Calculations on CuAu-ordered CuInS2 ((001) in-plane biaxial strain of +1%) with BEEF-vdW (remark: without LO-TO splitting) yield a maximum zone-center phonon frequency (no LO-TO splitting) of 278 1/cm. In experiments on unstrained CuInS2 (I-42d), the highest zone-centre phonon is 328 cm⁻¹ (infrared spectroscopy).